Relaxed structures from a DFT study of Zn on Nb's site in Nb2O5 (C2/c)

They can include metastable forms and reference structures, such as a clean host or a free molecule. Learned potentials proposed many of the starting structures, and made any amorphous part.

A periodic cell (Nb19O50Zn, net moment 1 μB), relaxed in HSE06 with forces of up to 0.33 eV/Å left:
70
Lattice="6.3972 -7.3394 0.0298 -7.8231 -2.4465 5.3619 -4.9713 -7.3394 -5.4214" pbc="T T T"
O 1.003 -14.009 -4.282
Nb -0.971 -13.386 -4.075
Nb -3.595 -10.92 -4.059
Zn -3.122 -6.235 -3.763
O -1.734 -14.989 -3.386
O -1.722 -10.128 -3.389
O -4.21 -9.447 -2.866
O 2.214 -11.967 -2.829
O -0.752 -12.493 -2.561
O -7.131 -10.028 -2.585
O -0.733 -7.602 -2.566
O -3.249 -11.826 -2.096
O 3.195 -9.446 -2.04
O -3.193 -7.019 -1.895
Nb -4.11 -13.289 -1.4
Nb 2.228 -11.031 -1.383
Nb -1.352 -10.889 -1.379
Nb -7.809 -8.537 -1.397
O -6.031 -7.85 -1.407
Nb 2.18 -6.105 -1.39
O -5.968 -12.94 -1.26
O 0.411 -10.321 -1.339
Nb -4.231 -8.489 -1.323
Nb -1.372 -6.084 -1.312
O 0.403 -5.434 -1.307
O -8.776 -11.895 -0.784
O -2.583 -14.398 -0.661
O -2.412 -9.424 -0.71
O 3.929 -6.988 -0.704
O -2.405 -4.537 -0.684
O -4.901 -10.071 -0.167
O 1.454 -2.71 -0.17
O 1.475 -7.591 -0.11
O -4.892 -5.149 -0.147
O -1.485 -11.964 0.039
O -7.985 -14.355 0.122
O -7.778 -9.48 0.088
O -1.451 -2.142 0.108
O -1.41 -7.051 0.177
O -6.013 -15.833 0.281
O -10.199 -10.236 0.542
O -3.988 -12.658 0.638
O -3.935 -7.675 0.685
O 2.373 -5.208 0.716
O -3.929 -2.749 0.718
O -6.739 -11.673 1.256
Nb -4.979 -11.078 1.314
Nb -8.593 -11.019 1.286
O -0.359 -9.243 1.332
Nb -2.17 -8.594 1.342
O -6.717 -6.759 1.277
Nb -8.526 -6.133 1.301
Nb -2.187 -3.671 1.334
Nb 1.412 -8.594 1.364
Nb -4.946 -6.112 1.352
O -0.371 -4.291 1.367
O -3.162 -10.115 1.974
O -3.097 -5.221 2.006
O -9.357 -7.628 2.055
O -5.674 -9.538 2.501
O 0.764 -7.081 2.629
O -5.584 -4.628 2.557
O -2.16 -7.628 2.837
O -8.533 -5.106 2.755
O -4.647 -7.018 3.352
O -4.648 -2.082 3.36
Nb -2.872 -10.972 3.997
O -1.053 -10.363 3.99
Nb -2.845 -6.089 4.039
Nb -5.642 -3.593 4.046

A periodic cell (Nb19O50Zn, charge -1), relaxed in HSE06 with forces of up to 0.28 eV/Å left:
70
Lattice="6.3972 -7.3394 0.0298 -7.8231 -2.4465 5.3619 -4.9713 -7.3394 -5.4214" pbc="T T T"
Nb -3.547 -10.975 -4.154
Nb -0.709 -13.501 -4.063
O -5.489 -6.831 -4.012
Zn -3.707 -6.057 -3.711
O -1.745 -10.089 -3.446
O -1.779 -14.988 -3.339
O -4.242 -9.471 -2.866
O 2.085 -11.78 -2.825
O -0.783 -12.413 -2.575
O -7.092 -10.029 -2.599
O -0.754 -7.582 -2.604
O -3.287 -11.813 -2.116
O 3.176 -9.392 -1.988
O -3.265 -6.987 -1.936
Nb -4.129 -13.264 -1.395
Nb -1.378 -10.937 -1.397
Nb -7.867 -8.53 -1.421
Nb -4.241 -8.509 -1.37
Nb -1.457 -6.048 -1.394
O 0.348 -5.43 -1.356
O -5.987 -12.896 -1.281
Nb 2.162 -10.926 -1.309
O 0.356 -10.236 -1.291
O -6.095 -7.915 -1.329
Nb 2.14 -6.052 -1.33
O -2.554 -14.346 -0.676
O -8.798 -11.905 -0.746
O -2.477 -9.423 -0.731
O 3.931 -6.971 -0.661
O -2.456 -4.519 -0.701
O 1.407 -2.723 -0.245
O -4.943 -10.066 -0.146
O 1.461 -7.546 -0.096
O -4.943 -5.105 -0.134
O -10.638 -9.145 0.029
O -7.863 -14.41 0.09
O -1.52 -11.94 0.055
O -7.944 -9.544 0.071
O -1.466 -7.039 0.104
O -1.437 -2.152 0.111
O -4.014 -12.636 0.638
O -10.404 -10.417 0.637
O -3.972 -7.631 0.695
O 2.374 -5.163 0.654
O -3.925 -2.717 0.676
O -6.705 -11.693 1.333
Nb -8.474 -11.062 1.305
O -0.376 -9.184 1.322
Nb -2.183 -8.537 1.295
O -6.76 -6.744 1.306
Nb -8.587 -6.165 1.321
O -0.368 -4.309 1.335
Nb -2.156 -3.674 1.333
Nb -4.92 -11.013 1.352
Nb 1.423 -8.567 1.378
Nb -4.989 -6.07 1.374
O -3.18 -10.091 1.967
O -3.123 -5.196 2.007
O -9.491 -7.599 2.061
O -5.668 -9.514 2.553
O -5.625 -4.593 2.573
O 0.721 -7.098 2.674
O -8.593 -5.09 2.747
O -2.166 -7.593 2.801
O -4.582 -2.148 3.219
O -4.654 -6.992 3.364
O -1.1 -10.318 3.946
Nb -2.885 -10.948 4.029
Nb -2.864 -6.079 4.036
Nb -5.696 -3.519 4.065

A periodic cell (Nb19O50Zn, charge -3), relaxed in HSE06 with forces of up to 0.18 eV/Å left:
70
Lattice="6.3972 -7.3394 0.0298 -7.8231 -2.4465 5.3619 -4.9713 -7.3394 -5.4214" pbc="T T T"
Nb -0.626 -13.538 -4.082
O -5.401 -6.867 -4.057
Nb -3.535 -11.096 -4.023
Zn -3.516 -6.165 -3.995
O -1.727 -15.043 -3.388
O -1.737 -10.117 -3.42
O 2.145 -11.912 -2.801
O -4.235 -9.513 -2.832
O -0.718 -12.499 -2.584
O -7.119 -10.049 -2.613
O -0.746 -7.596 -2.582
O -3.211 -11.859 -2.065
O 3.16 -9.424 -2.007
O -3.223 -7.017 -1.951
O -6.072 -12.727 -1.404
Nb -1.494 -11.056 -1.41
Nb 2.106 -10.971 -1.354
O 0.324 -10.34 -1.37
Nb -7.817 -8.512 -1.406
Nb -4.215 -8.521 -1.361
O -6.029 -7.888 -1.359
Nb -1.48 -6.076 -1.383
Nb -4.34 -13.594 -1.255
Nb 2.137 -6.069 -1.315
O 0.352 -5.46 -1.346
O -8.81 -11.924 -0.758
O -2.386 -14.326 -0.687
O -2.449 -9.44 -0.69
O 3.953 -7.001 -0.674
O -2.449 -4.55 -0.696
O -4.923 -14.942 -0.292
O -4.932 -10.033 -0.119
O 1.471 -7.626 -0.138
O -4.945 -5.139 -0.125
O 1.459 -2.72 -0.083
O -7.842 -14.426 0.072
O -1.448 -11.946 0.123
O -7.815 -9.507 0.067
O -1.452 -7.058 0.111
O -1.467 -2.179 0.1
O -10.251 -10.225 0.554
O -3.956 -12.568 0.673
O -3.955 -7.651 0.701
O 2.393 -5.229 0.653
O -3.942 -2.764 0.711
O -6.758 -11.659 1.277
Nb -5.001 -11.05 1.342
Nb -8.632 -11.01 1.281
Nb -2.154 -8.608 1.303
O -6.75 -6.772 1.329
Nb -8.578 -6.163 1.308
O -0.381 -4.326 1.323
Nb -2.18 -3.695 1.326
O -0.356 -9.218 1.353
Nb 1.447 -8.551 1.393
Nb -4.979 -6.125 1.363
O -3.149 -10.105 2
O -9.459 -7.634 2.012
O -3.15 -5.226 1.994
O 0.774 -7.057 2.526
O -5.651 -9.525 2.563
O -5.622 -4.653 2.608
O -2.162 -7.595 2.781
O -8.564 -5.127 2.778
O -4.665 -7.019 3.363
O -4.657 -2.117 3.375
Nb -2.88 -10.98 4.009
O -1.077 -10.34 4.029
Nb -2.847 -6.078 4.017
Nb -5.682 -3.609 4.105

A periodic cell (Nb19O50Zn, charge -2, net moment 1 μB), relaxed in HSE06 with forces of up to 0.22 eV/Å left:
70
Lattice="6.3972 -7.3394 0.0298 -7.8231 -2.4465 5.3619 -4.9713 -7.3394 -5.4214" pbc="T T T"
Nb -0.642 -13.543 -4.069
Nb -3.522 -11.045 -4.074
O -5.416 -6.859 -4.043
Zn -3.511 -6.208 -3.933
O -1.745 -15.039 -3.377
O -1.748 -10.121 -3.413
O 2.14 -11.91 -2.809
O -4.231 -9.513 -2.833
O -0.75 -12.481 -2.574
O -7.134 -10.055 -2.598
O -0.749 -7.6 -2.582
O -3.245 -11.867 -2.041
O 3.171 -9.426 -2.002
O -3.226 -7.024 -1.94
Nb -4.223 -13.41 -1.393
Nb -1.405 -11.001 -1.398
Nb 2.157 -10.989 -1.355
Nb -7.813 -8.528 -1.415
Nb -4.216 -8.527 -1.354
O -6.045 -7.882 -1.361
Nb -1.463 -6.083 -1.38
O -6.024 -12.836 -1.345
O 0.359 -10.311 -1.339
Nb 2.139 -6.077 -1.31
O 0.357 -5.455 -1.338
O -8.806 -11.932 -0.765
O -2.51 -14.368 -0.692
O -2.446 -9.448 -0.698
O 3.95 -6.999 -0.658
O -2.442 -4.546 -0.688
O -4.879 -14.982 -0.269
O -4.939 -10.038 -0.124
O 1.471 -7.619 -0.13
O -4.938 -5.142 -0.132
O 1.441 -2.718 -0.132
O -7.843 -14.433 0.089
O -1.457 -11.966 0.089
O -7.822 -9.507 0.065
O -1.453 -7.061 0.114
O -1.465 -2.179 0.107
O -10.253 -10.233 0.542
O -3.954 -12.554 0.677
O -3.958 -7.656 0.703
O 2.39 -5.21 0.666
O -3.941 -2.766 0.713
O -6.765 -11.657 1.277
Nb -5.002 -11.051 1.344
Nb -8.629 -11.006 1.274
Nb -2.164 -8.603 1.315
O -6.763 -6.762 1.306
Nb -8.603 -6.157 1.319
Nb -2.163 -3.71 1.332
O -0.355 -9.215 1.352
Nb 1.45 -8.588 1.373
Nb -4.989 -6.126 1.357
O -0.368 -4.324 1.356
O -3.153 -10.103 2.002
O -9.464 -7.637 2.025
O -3.132 -5.228 1.995
O 0.757 -7.019 2.516
O -5.653 -9.524 2.57
O -5.615 -4.645 2.593
O -2.162 -7.605 2.796
O -8.561 -5.126 2.784
O -4.655 -7.015 3.372
O -4.673 -2.101 3.354
Nb -2.881 -10.974 4.019
O -1.078 -10.333 4.024
Nb -2.873 -6.109 4.031
Nb -5.684 -3.582 4.078

A periodic cell (Nb19O50Zn, charge +3), relaxed in DD-RSH-CAM with forces of up to 0.16 eV/Å left:
70
Lattice="6.3972 -7.3394 0.0298 -7.8231 -2.4465 5.3619 -4.9713 -7.3394 -5.4214" pbc="T T T"
O 1.004 -14.122 -4.074
Nb -3.329 -10.968 -4.144
Nb -0.735 -13.675 -4.021
Zn -3.461 -6.748 -3.801
O 1.608 -11.917 -3.387
O -1.657 -10.143 -3.435
O -1.739 -15.086 -3.307
O -4.126 -9.474 -2.91
O -0.808 -12.544 -2.598
O -7.074 -10.05 -2.618
O -0.803 -7.577 -2.618
O -3.224 -11.836 -2.093
O 3.14 -9.531 -2.01
O -3.26 -7.041 -1.875
O -5.996 -12.951 -1.36
Nb -1.337 -11.035 -1.37
O 0.486 -10.456 -1.383
Nb -7.787 -8.57 -1.416
Nb -4.2 -8.617 -1.354
O -6.029 -7.963 -1.364
Nb -1.45 -6.102 -1.373
O 0.376 -5.51 -1.356
Nb -4.093 -13.228 -1.348
Nb 2.182 -6.061 -1.298
Nb 2.261 -10.796 -0.905
O -8.726 -12.013 -0.806
O -2.636 -14.42 -0.68
O -2.411 -9.511 -0.714
O 4.039 -6.983 -0.664
O -2.427 -4.518 -0.651
O -4.901 -5.205 -0.177
O 1.497 -2.782 -0.246
O -4.89 -10.103 -0.128
O -1.523 -12.038 0.045
O 1.532 -7.528 -0.022
O -7.819 -9.541 0.059
O -1.464 -7.066 0.114
O -1.432 -2.147 0.077
O -7.508 -14.301 0.345
O -10.219 -10.319 0.442
O -4.045 -12.671 0.625
O 2.618 -5.172 0.608
O -3.955 -7.711 0.7
O -3.975 -2.716 0.698
O -6.437 -13.924 0.887
O -6.852 -6.835 1.229
O -6.735 -11.616 1.308
Nb -8.562 -10.979 1.254
O -0.381 -9.219 1.284
Nb -2.203 -8.587 1.279
Nb -8.708 -6.247 1.328
Nb -5.117 -6.223 1.275
Nb -1.856 -3.58 1.265
Nb -4.987 -10.999 1.398
O -0.192 -4.309 1.38
Nb 1.293 -8.431 1.499
O -2.955 -5.184 1.938
O -3.141 -10.15 2.032
O -9.684 -7.66 2.037
O -5.518 -4.727 2.493
O -5.608 -9.545 2.601
O 0.708 -7.061 2.654
O -8.611 -5.159 2.736
O -2.148 -7.689 2.82
O -4.584 -7.02 3.311
O -4.653 -2.16 3.304
Nb -2.824 -5.937 3.591
Nb -2.776 -10.917 3.928
O -1.004 -10.387 3.978
Nb -5.593 -3.672 3.98

A periodic cell (Nb19O50Zn, charge +3), relaxed in DD-RSH-CAM with forces of up to 0.43 eV/Å left:
70
Lattice="6.3972 -7.3394 0.0298 -7.8231 -2.4465 5.3619 -4.9713 -7.3394 -5.4214" pbc="T T T"
O 0.957 -14.174 -4.077
Nb -3.335 -10.966 -4.144
Nb -0.765 -13.697 -4.015
Zn -3.544 -6.88 -3.806
O -1.656 -10.146 -3.437
O -1.759 -15.097 -3.29
O 1.633 -11.927 -3.303
O -4.128 -9.466 -2.918
O -0.817 -12.548 -2.596
O -7.075 -10.043 -2.624
O -0.81 -7.578 -2.614
O -3.231 -11.832 -2.092
O 3.143 -9.522 -2.01
O -3.268 -7.043 -1.881
O -5.998 -12.93 -1.372
Nb -1.33 -11.037 -1.382
O 0.483 -10.438 -1.386
Nb -7.785 -8.564 -1.406
O -6.031 -7.964 -1.354
Nb -1.45 -6.092 -1.385
Nb -4.097 -13.223 -1.344
Nb -4.194 -8.627 -1.346
Nb 2.184 -6.051 -1.301
O 0.378 -5.509 -1.347
Nb 2.261 -10.79 -0.912
O -8.717 -12.029 -0.806
O -2.63 -14.413 -0.675
O -2.421 -9.504 -0.715
O 4.036 -6.971 -0.659
O -2.427 -4.511 -0.661
O -4.904 -5.198 -0.185
O 1.497 -2.787 -0.25
O -4.897 -10.104 -0.127
O -1.511 -12.019 0.044
O 1.535 -7.521 -0.012
O -7.827 -9.546 0.061
O -1.475 -7.062 0.109
O -1.428 -2.138 0.073
O -7.456 -14.341 0.36
O -10.216 -10.337 0.438
O -4.037 -12.663 0.626
O 2.625 -5.166 0.61
O -3.96 -7.71 0.693
O -3.975 -2.71 0.69
O -6.368 -13.956 0.9
O -6.849 -6.833 1.221
O -6.732 -11.604 1.321
Nb -8.554 -10.981 1.261
O -0.388 -9.223 1.282
Nb -2.201 -8.576 1.268
Nb -8.706 -6.237 1.329
Nb -5.12 -6.222 1.263
Nb -1.856 -3.564 1.256
Nb -4.987 -10.996 1.403
O -0.195 -4.306 1.373
Nb 1.283 -8.433 1.501
O -2.96 -5.175 1.915
O -3.146 -10.136 2.033
O -9.636 -7.645 2.06
O -5.519 -4.725 2.486
O -5.605 -9.539 2.605
O 0.706 -7.06 2.658
O -8.605 -5.134 2.733
O -2.144 -7.68 2.817
O -4.587 -7.015 3.298
O -4.661 -2.163 3.304
Nb -2.818 -5.925 3.56
Nb -2.768 -10.906 3.92
Nb -5.588 -3.678 3.973
O -7.397 -3.04 3.958

A periodic cell (Nb19O50Zn, charge +2, net moment 1 μB), relaxed in DD-RSH-CAM with forces of up to 0.13 eV/Å left:
70
Lattice="6.3972 -7.3394 0.0298 -7.8231 -2.4465 5.3619 -4.9713 -7.3394 -5.4214" pbc="T T T"
Nb -0.746 -13.625 -4.069
Nb -3.363 -10.95 -4.142
O -5.526 -6.968 -4.066
Zn -3.647 -6.934 -3.795
O 1.846 -11.978 -3.609
O -1.698 -10.113 -3.435
O -1.787 -15.019 -3.283
O -4.156 -9.456 -2.891
O -0.785 -12.498 -2.603
O -7.09 -10.003 -2.637
O -0.787 -7.583 -2.627
O -3.233 -11.838 -2.086
O 3.138 -9.544 -2.028
O -3.26 -7.036 -1.893
O -6.001 -12.837 -1.371
Nb -1.3 -11.038 -1.416
O 0.49 -10.402 -1.38
Nb -7.767 -8.524 -1.419
Nb -1.454 -6.105 -1.381
Nb -4.096 -13.207 -1.312
Nb -4.17 -8.637 -1.308
O -6.022 -7.956 -1.313
Nb 2.172 -6.06 -1.304
O 0.377 -5.512 -1.329
Nb 2.252 -10.793 -0.907
O -8.775 -11.984 -0.806
O -2.598 -14.381 -0.658
O -2.43 -9.493 -0.712
O 3.978 -7.007 -0.662
O -2.444 -4.537 -0.646
O -4.895 -5.181 -0.167
O 1.453 -2.75 -0.23
O -4.903 -10.102 -0.103
O -1.472 -11.989 0.032
O -7.833 -9.54 0.04
O 1.5 -7.513 0.001
O -1.464 -7.076 0.105
O -1.461 -2.197 0.063
O -7.521 -14.394 0.184
O -6.164 -14.413 0.528
O -10.237 -10.297 0.461
O -4 -12.637 0.632
O 2.568 -5.141 0.6
O -3.944 -7.694 0.705
O -3.989 -2.703 0.693
Nb -8.556 -10.975 1.242
O -6.745 -11.666 1.279
O -0.38 -9.217 1.315
Nb -2.198 -8.599 1.298
O -6.79 -6.795 1.253
Nb -8.647 -6.2 1.332
Nb -5.057 -6.187 1.31
Nb -1.91 -3.624 1.297
Nb -5.021 -11.023 1.42
O -0.223 -4.301 1.399
Nb 1.291 -8.405 1.525
O -2.991 -5.194 1.999
O -3.156 -10.119 2.052
O -9.505 -7.595 2.097
O -5.544 -4.691 2.51
O -5.649 -9.569 2.601
O 0.671 -7.059 2.709
O -8.569 -5.078 2.736
O -2.137 -7.642 2.801
O -4.608 -7.028 3.325
O -4.666 -2.138 3.311
Nb -2.803 -5.963 3.721
Nb -2.771 -10.933 3.956
O -1.018 -10.343 4.037
Nb -5.597 -3.638 3.99

A periodic cell (Nb19O50Zn, charge +1), relaxed in DD-RSH-CAM with forces of up to 0.62 eV/Å left:
70
Lattice="6.3972 -7.3394 0.0298 -7.8231 -2.4465 5.3619 -4.9713 -7.3394 -5.4214" pbc="T T T"
O 1.155 -14.151 -4.496
Nb -0.834 -13.411 -4.119
Nb -3.561 -10.936 -4.068
Zn -3.342 -6.285 -3.719
O -1.702 -14.955 -3.388
O -1.704 -10.09 -3.383
O 2.159 -11.993 -2.802
O -4.175 -9.474 -2.847
O -0.692 -12.483 -2.63
O -7.138 -10.008 -2.594
O -0.74 -7.554 -2.553
O -3.205 -11.836 -2.118
O 3.157 -9.468 -2.019
O -3.199 -7.03 -1.872
Nb -4.06 -13.285 -1.391
Nb -1.361 -10.909 -1.391
Nb -7.792 -8.514 -1.398
O -6.01 -7.866 -1.412
Nb 2.172 -6.081 -1.355
O -5.93 -12.941 -1.267
Nb 2.173 -11.106 -1.33
O 0.399 -10.342 -1.325
Nb -4.217 -8.517 -1.324
Nb -1.398 -6.076 -1.307
O 0.392 -5.451 -1.292
O -8.783 -11.885 -0.776
O -2.403 -9.437 -0.677
O 3.925 -7.008 -0.705
O -2.43 -4.546 -0.663
O -2.57 -14.377 -0.63
O -6.159 -16.33 -0.388
O -4.909 -10.056 -0.169
O 1.485 -7.571 -0.075
O -4.912 -5.152 -0.099
O 1.458 -2.673 -0.141
O -1.495 -11.987 0.005
O -7.874 -14.385 0.06
O -7.783 -9.465 0.066
O -1.506 -2.169 0.098
O -1.433 -7.049 0.165
O -10.203 -10.167 0.589
O -3.979 -12.605 0.658
O -3.962 -7.663 0.691
O 2.475 -5.196 0.709
O -3.939 -2.736 0.728
O -6.753 -11.615 1.26
Nb -8.609 -10.963 1.322
Nb -5.007 -11.036 1.308
Nb -2.158 -8.61 1.322
O -6.746 -6.709 1.321
Nb -8.565 -6.114 1.343
Nb -2.194 -3.666 1.35
O -0.356 -9.198 1.38
Nb 1.437 -8.569 1.383
Nb -4.958 -6.151 1.387
O -0.36 -4.239 1.362
O -3.169 -10.085 1.984
O -3.129 -5.197 2.03
O -9.445 -7.565 2.063
O -5.66 -9.537 2.548
O -5.615 -4.601 2.605
O 0.796 -7.073 2.662
O -2.172 -7.584 2.793
O -8.483 -4.997 2.764
O -4.656 -7.008 3.351
O -4.634 -2.081 3.373
Nb -3.05 -11.057 3.984
Nb -2.766 -6.119 3.991
Nb -5.462 -3.643 4.096
O -1.087 -10.174 4.286

A periodic cell (Nb19O50Zn, net moment 1 μB), relaxed in DD-RSH-CAM with forces of up to 0.30 eV/Å left:
70
Lattice="6.3972 -7.3394 0.0298 -7.8231 -2.4465 5.3619 -4.9713 -7.3394 -5.4214" pbc="T T T"
O 0.97 -14.014 -4.251
Nb -0.988 -13.377 -4.082
Nb -3.596 -10.908 -4.049
Zn -3.122 -6.25 -3.75
O -1.736 -14.976 -3.373
O -1.719 -10.112 -3.384
O 2.222 -11.971 -2.798
O -4.197 -9.454 -2.847
O -0.772 -12.475 -2.582
O -7.142 -10.014 -2.608
O -0.755 -7.587 -2.599
O -3.255 -11.829 -2.105
O 3.196 -9.451 -2.05
O -3.194 -7.032 -1.896
Nb -4.102 -13.29 -1.4
Nb 2.237 -11.031 -1.372
Nb -1.352 -10.89 -1.386
Nb -7.813 -8.548 -1.408
O -6.027 -7.889 -1.395
Nb 2.191 -6.115 -1.386
O -5.962 -12.976 -1.258
O 0.411 -10.347 -1.337
Nb -4.224 -8.498 -1.312
Nb -1.375 -6.088 -1.319
O 0.404 -5.478 -1.311
O -8.767 -11.916 -0.778
O -2.582 -14.403 -0.657
O -2.407 -9.431 -0.701
O 3.927 -6.998 -0.703
O -2.402 -4.549 -0.679
O -4.88 -10.062 -0.146
O 1.492 -7.585 -0.089
O -4.875 -5.135 -0.122
O 1.47 -2.698 -0.147
O -1.499 -11.973 0.014
O -7.987 -14.377 0.093
O -7.79 -9.488 0.063
O -1.471 -2.155 0.078
O -1.415 -7.057 0.155
O -6.04 -15.857 0.327
O -10.187 -10.238 0.526
O -3.985 -12.646 0.628
O -3.932 -7.664 0.677
O 2.371 -5.192 0.711
O -3.931 -2.737 0.714
O -6.731 -11.641 1.255
Nb -4.973 -11.074 1.32
Nb -8.593 -11.018 1.276
O -0.356 -9.206 1.339
Nb -2.171 -8.587 1.333
O -6.717 -6.72 1.277
Nb -8.532 -6.127 1.294
Nb -2.2 -3.663 1.327
Nb 1.419 -8.583 1.377
Nb -4.943 -6.103 1.359
O -0.375 -4.248 1.361
O -3.158 -10.098 1.983
O -3.094 -5.209 2.01
O -9.364 -7.613 2.053
O -5.663 -9.545 2.515
O 0.778 -7.081 2.641
O -5.569 -4.639 2.577
O -8.55 -5.084 2.726
O -2.169 -7.617 2.811
O -4.649 -7.032 3.34
O -4.652 -2.092 3.359
Nb -2.871 -10.972 3.99
O -1.047 -10.392 4.005
Nb -2.841 -6.102 4.03
Nb -5.636 -3.6 4.051

A periodic cell (Nb19O50Zn, charge -1), relaxed in DD-RSH-CAM with forces of up to 0.24 eV/Å left:
70
Lattice="6.3972 -7.3394 0.0298 -7.8231 -2.4465 5.3619 -4.9713 -7.3394 -5.4214" pbc="T T T"
Nb -0.726 -13.492 -4.071
Nb -3.542 -10.968 -4.147
O 0.886 -14.15 -3.973
Zn -3.71 -6.077 -3.691
O -1.738 -10.077 -3.444
O -1.781 -14.981 -3.332
O 2.095 -11.797 -2.792
O -4.228 -9.473 -2.849
O -0.805 -12.402 -2.595
O -7.113 -10.019 -2.62
O -0.779 -7.569 -2.637
O -3.295 -11.813 -2.12
O 3.175 -9.404 -1.996
O -3.267 -7.001 -1.933
Nb -4.119 -13.262 -1.4
Nb -1.376 -10.939 -1.411
Nb -7.872 -8.536 -1.432
Nb -4.234 -8.523 -1.36
Nb -1.461 -6.055 -1.401
O 0.347 -5.475 -1.355
O -5.981 -12.939 -1.272
Nb 2.172 -10.933 -1.299
O 0.36 -10.268 -1.291
O -6.095 -7.954 -1.328
Nb 2.145 -6.061 -1.323
O -2.558 -14.353 -0.669
O -8.781 -11.921 -0.739
O -2.475 -9.43 -0.725
O 3.932 -6.981 -0.656
O -2.452 -4.532 -0.695
O 1.421 -2.718 -0.226
O -4.927 -10.058 -0.125
O 1.482 -7.543 -0.079
O -4.926 -5.091 -0.106
O -1.53 -11.944 0.028
O -7.96 -9.551 0.046
O -10.652 -9.163 0.044
O -7.878 -14.421 0.072
O -1.476 -7.048 0.084
O -1.459 -2.16 0.086
O -4.009 -12.621 0.632
O -10.385 -10.428 0.621
O 2.362 -5.152 0.646
O -3.972 -7.62 0.69
O -3.928 -2.708 0.673
O -6.697 -11.657 1.339
Nb -8.47 -11.057 1.292
O -0.376 -9.149 1.327
Nb -2.186 -8.529 1.286
O -6.757 -6.703 1.306
Nb -8.588 -6.15 1.314
O -0.371 -4.264 1.333
Nb -2.167 -3.67 1.329
Nb -4.909 -11.006 1.361
Nb 1.425 -8.559 1.388
Nb -4.984 -6.062 1.383
O -3.178 -10.074 1.974
O -3.118 -5.188 2.013
O -9.478 -7.575 2.072
O -5.653 -9.521 2.572
O -5.609 -4.6 2.593
O 0.74 -7.089 2.676
O -8.603 -5.067 2.72
O -2.178 -7.584 2.779
O -4.594 -2.147 3.22
O -4.656 -7.003 3.358
Nb -2.894 -10.954 4.019
O -1.102 -10.353 3.958
Nb -2.864 -6.09 4.029
Nb -5.699 -3.521 4.068

A periodic cell (Nb19O50Zn, charge -3), relaxed in DD-RSH-CAM with forces of up to 0.17 eV/Å left:
70
Lattice="6.3972 -7.3394 0.0298 -7.8231 -2.4465 5.3619 -4.9713 -7.3394 -5.4214" pbc="T T T"
Nb -0.637 -13.533 -4.093
O -5.419 -6.848 -4.057
Nb -3.53 -11.085 -4.022
Zn -3.519 -6.169 -3.973
O -1.73 -15.033 -3.377
O -1.731 -10.103 -3.419
O 2.154 -11.918 -2.772
O -4.221 -9.516 -2.814
O -0.733 -12.488 -2.61
O -7.133 -10.041 -2.633
O -0.768 -7.585 -2.611
O -3.206 -11.858 -2.079
O 3.164 -9.432 -2.013
O -3.225 -7.029 -1.952
O -6.075 -12.771 -1.402
Nb -1.498 -11.06 -1.426
O 0.327 -10.368 -1.371
Nb -7.822 -8.518 -1.41
Nb -4.21 -8.53 -1.352
O -6.029 -7.923 -1.359
Nb -1.489 -6.083 -1.391
Nb 2.111 -10.974 -1.342
Nb 2.139 -6.076 -1.309
O 0.351 -5.501 -1.348
Nb -4.339 -13.606 -1.237
O -8.803 -11.941 -0.755
O -2.382 -14.34 -0.679
O -2.45 -9.449 -0.686
O 3.951 -7.014 -0.669
O -2.444 -4.562 -0.688
O -4.912 -14.938 -0.269
O -4.918 -10.026 -0.097
O 1.486 -7.616 -0.111
O -4.93 -5.127 -0.103
O 1.471 -2.71 -0.068
O -7.822 -9.518 0.045
O -7.859 -14.44 0.05
O -1.466 -11.954 0.093
O -1.461 -7.065 0.092
O -1.482 -2.188 0.077
O -10.242 -10.226 0.54
O 2.382 -5.217 0.646
O -3.959 -12.558 0.662
O -3.956 -7.64 0.692
O -3.944 -2.751 0.707
O -6.75 -11.628 1.277
Nb -8.633 -11.006 1.268
Nb -2.158 -8.6 1.295
O -6.747 -6.731 1.327
Nb -8.579 -6.151 1.301
O -0.38 -4.287 1.33
Nb -2.188 -3.687 1.32
Nb -4.994 -11.043 1.354
O -0.357 -9.184 1.353
Nb 1.451 -8.544 1.407
Nb -4.969 -6.118 1.37
O -3.144 -10.091 2.007
O -9.449 -7.611 2.02
O -3.144 -5.215 1.999
O -5.641 -9.535 2.583
O 0.788 -7.068 2.555
O -5.604 -4.661 2.624
O -2.174 -7.588 2.761
O -8.573 -5.106 2.752
O -4.671 -7.033 3.354
O -4.662 -2.128 3.37
Nb -2.882 -10.984 4.003
O -1.072 -10.374 4.038
Nb -2.857 -6.092 4.008
Nb -5.676 -3.618 4.11
